First-principles data

rhombohedral BiInTe3 [R-3m] by r2SCAN+rVV10 -> density ρ 7.06 g/cm^3, energy relative to the most stable decomposition products 22 meV atom⁻¹, crystal binding energy relative to isolated atoms 2.86 eV/atom
monoclinic Na2Dy3O(BO3)3 [Cm] by r2SCAN -> optical permittivity ε_opt 3.07, frequency of the lowest Γ-point optical mode 15 1/cm, frequency of the highest optical mode at the Γ point (LO–TO splitting included) 1459 1/cm
Ge2TeSe [R3m] by r2SCAN -> optical permittivity ε_opt 29.70
cubic KTaO3 by r2SCAN -> mean atomic volume 12.7 Å³ per atom [expt.: volume = 12.69 Å³/atom (298 K, diffraction)]
monoclinic BaPb(CO3)2 [Pm] by r2SCAN -> electronic contribution to the dielectric constant from r2SCAN 3.16
shandite Co3InSnS2 by r2SCAN+rVV10 -> lowest optical phonon frequency 72 1/cm, frequency of the highest optical mode at the Γ point (LO–TO splitting included) 430 1/cm
tetragonal SrCu2SiAs [I4mm] by r2SCAN -> density ρ 5.90 g/cm^3, energy relative to the most stable decomposition products 82 meV atom⁻¹, crystal binding energy relative to isolated atoms 3.95 eV/atom, electronic density of states at the Fermi level N(EF) 0.23 per eV per atom
monoclinic LuBi2S4Cl [C2/m] by r2SCAN -> net spin moment 0.00 μB per atom
orthorhombic Zr3B4 [Immm] by PBEsol, at 300 K with vibrations -> PBEsol volume at 300 K including vibrational effects 11.94 Å³ per atom
tetragonal Na2Sr2Hg [I4/mmm] by r2SCAN -> density ρ 3.64 g/cm^3, energy relative to the most stable decomposition products 0 meV atom⁻¹, crystal binding energy relative to isolated atoms 1.49 eV/atom, electronic density of states at the Fermi level N(EF) 0.52 per eV per atom
hexagonal Nb3AuB4 [P-6m2] by r2SCAN -> formation energy per atom -0.64 eV/atom
tetragonal LiTlS [P4/nmm] by r2SCAN+rVV10 -> density ρ 6.30 g/cm^3, crystal binding energy relative to isolated atoms 3.28 eV/atom
orthorhombic BaCaSi [Pnma] by r2SCAN -> formation energy per atom -0.54 eV/atom
triclinic CsBrCl4 [P-1] by r2SCAN+rVV10 with independent particles and HSE06's gap, where absorption reaches 1 per μm (remark: by direct transitions alone, 0.11 eV above the indirect gap) -> absorption onset (α = 1 μm⁻¹) 3.75 eV
rhombohedral CdZnTi2O6 [R3] by HSE06 -> calculated minimum direct energy gap 4.49 eV
orthorhombic La3GaN [Cmcm] by r2SCAN -> net spin moment 0.17 μB per atom